Simulation summary

| Formula | Space group | Case | Method | Remark | Result | experiment |
|---|---|---|---|---|---|---|
| MgZn₂Se₃ | #44 | +4.5% uniaxial strain parallel to [001] | RPBE | - | volume 25.9 Å³/atom | - |
| ZrTi₂N₃ | #164 | (101̄0)-plane biaxial strain: -3% | DFT (PBEsol) | - | lattice constant c 7.266 Å; density 6.499 g/cm³; mean distance to the nearest neighbour 2.106 Å; shortest distance from N to its first shell of neighbours 2.086 Å; longest distance from N to its first shell of neighbours 2.226 Å; strain normal to the (10-10) plane 2.185 % | - |
| TiTaN₂ | #187 | at p = 4 GPa | SCAN | - | density of states within about 0.2 eV of the Fermi level 0.416 states/eV per atom; mean Fermi velocity 4.008 10⁵ m/s | - |
| Bi2Sb2S3Te3 | R3m | +3% biaxial strain in the (001) plane, other dimensions held | r2SCAN+D3(BJ) | doubtful: the k-points may have missed a band edge, or a crossing of bands | mean electron mass 0.42 m_e | - |
| NaCl-type InTe | - | - | r2SCAN meta-GGA | - | volume 30.0 Å³/atom | volume 29.22 Å³/atom (diffraction) |
| W₃N₈ | #65 | +1% biaxial (100) strain at constant perpendicular cell length | SCAN | - | density of states within about 0.4 eV of the Fermi level 0.768 states/eV per atom | - |
| Pd3Ni3GeSi2 | P-6 | - | WC | doubtful: it includes the strain energy of another functional's geometry | energy of formation -0.59 eV/atom | - |
| ZrTa2C3 | C2/m | +2.25% biaxial strain in the (001) plane, other dimensions held | DFT (PBEsol) | - | mean distance to the nearest neighbour 2.266 Å; shortest distance from Ta to its first shell of neighbours 2.243 Å; longest distance from Ta to its first shell of neighbours 2.298 Å | - |
| Cd₆Se₅Te | #8 | - | DFT-LDA | doubtful: the gap is so narrow that the bands may be inverted | hole mass (harmonic mean over directions) 0.118 m_e | - |
| Sc₃InN₄ | #12 | +0.75% uniaxial strain parallel to [001] | r2SCAN meta-GGA | - | calculated band gap 1.17 eV | - |
| CdZn₃F₈ | #12 | - | DFT (PBEsol) | - | mean electron mass 0.42 m_e | - |
| WMoS4 | P-3m1 | - | HSE06@PBE | - | calculated band gap 1.38 eV | WMoS4 (alloy, P63/mmc): band gap 1.4 eV (photoluminescence at ambient conditions) |
| B₃PAsSb | #8 | - | DFT (PBEsol) | - | calculated band gap 0.58 eV | - |
| HfSSe | #156 | -3% uniaxial strain parallel to [0001] | rev-vdW-DF2 | without LO-TO splitting | top optical phonon 302 cm-1 | - |
| SrEuTi₂O₆ | #225 | at p = 12 GPa | DFT (PBEsol) | - | volume 11.1 Å³/atom | - |
| VCr₃C₄ | #47 | - | PET-OMat-S (machine-learned potential) | - | energy of formation -0.03 eV/atom | - |